{"compound": "HfZr2NbN4", "space_group": "Cmmm", "system": "+2.25% biaxial strain in the (001) plane", "method": "PBEsol", "density of states within about 0.2 eV of the Fermi level [states/eV per atom]": 0.361, "energy relative to the unstrained cell [meV/atom]": 18.46, "mean in-plane stress, positive in tension [GPa]": 11.38}
{"compound": "AlN", "space_group": "F-43m", "method": "PET-OMAD-S+D3(BJ) (machine-learned potential)", "volume [Å³/atom]": 10.3, "observed": "AlN (P63mc): volume = 10.43 Å³/atom (diffraction)"}
{"compound": "TlAlTe2", "space_group": "I4/mcm", "method": "PBEsol", "elastic constant C13 [GPa]": 17.48, "elastic constant C33 [GPa]": 72.21, "elastic constant C44 [GPa]": 19.49, "Poisson's ratio (Hill average)": 0.253, "longitudinal speed of sound in a polycrystal [km/s]": 2.750, "transverse speed of sound in a polycrystal [km/s]": 1.581}
{"compound": "Sb2SSeTe", "system": "2D form, both in-plane lattice constants changed by +4.5%", "method": "r²SCAN+D3(BJ)", "remark": "doubtful", "electron affinity [eV]": 4.66}